DFT results

DFT (PBEsol) run on Ru3Ta2Hf in P4/mmm, tetragonal, on the lattice of HfZr2Ru3 finished: (ρλ)_c = 13.09 10⁻¹⁶ Ω m²
hybrid DFT (HSE06) run on Ta2ZrSi6 in C222 (remark: doubtful: it includes the strain energy of another functional's geometry) finished: E_form = -0.55 eV/atom
r2SCAN+SOC run on ordered CoNiAs0.25P0.75 in I4mm, tetragonal finished: average volume per atom = 11.3 Å³ per atom
DFT (r2SCAN) run on TiAs2 in P6_422, hexagonal (remark: without LO-TO splitting) finished: highest optical phonon frequency at Γ = 246 cm⁻¹
DFT (PBEsol) run on SnPdCa in P4/nmm, tetragonal finished: average volume per atom = 23.8 Å³ per atom
rigid-ion Morse (force field) run on hexagonal Gd2O3 in P-3m1, -2.4% biaxial strain in the (10-10) plane (remark: without LO-TO splitting) finished: highest optical phonon frequency at Γ = 493 cm⁻¹; vs measured: unstrained Gd2O3 (Ia-3): highest zone-centre phonon = 569 cm⁻¹ (powder, Raman)
DFT (r2SCAN) run on HgCd5S4Te2 in P1, triclinic finished: effective mass of electrons = 0.10 m_0
DFT-LDA run on Hf3As4 in I-43d finished: electronic density of states near the Fermi level (within about 0.4 eV) = 0.222 states/eV per atom
SCAN run on LiCo2Si in Fm-3m, on the lattice of LiRh2Si finished: net spin moment = 0.00 Bohr magnetons per atom
PET-OMAD-S (machine-learned potential) run on SiC in Pnnm, orthorhombic finished: ΘD (elastic) = 1044 K; vs measured: SiC (3C, F-43m): Debye temperature = 1200 K (quoted as acoustic-phonon Debye temperature, approximate)
DFT (r2SCAN) run on MgCN2 in R-3m, +2.25% shear strain between [11-20] and [1-100] finished: static dielectric constant = 8.1
AM05 run on ZrSiC2 in P3m1, +2.4% biaxial strain in the (0001) plane finished: average volume per atom = 13.4 Å³ per atom
r2SCAN+SOC run on TaMgN2 in I4_1/amd, tetragonal finished: theoretical energy gap = 0.00 eV
DFT (r2SCAN) run on Al4Mo2Sc in I4/mmm, tetragonal finished: E_form = -0.41 eV/atom
r2SCAN+SOC run on Nb4TaZrN6 in P-6m2, hexagonal finished: electronic density of states near the Fermi level (within about 0.4 eV) = 0.243 states/eV per atom
DFT (r2SCAN) run on CuCs5Sb2 in R-3m, rhombohedral finished: ρ_calc = 4.507 g/cm3, avg. NN distance rNN = 3.355 Å, a = 6.474 Å, c lattice constant = 29.58 Å, mean first-shell distance ⟨R⟩ for the Cs site = 4.119 Å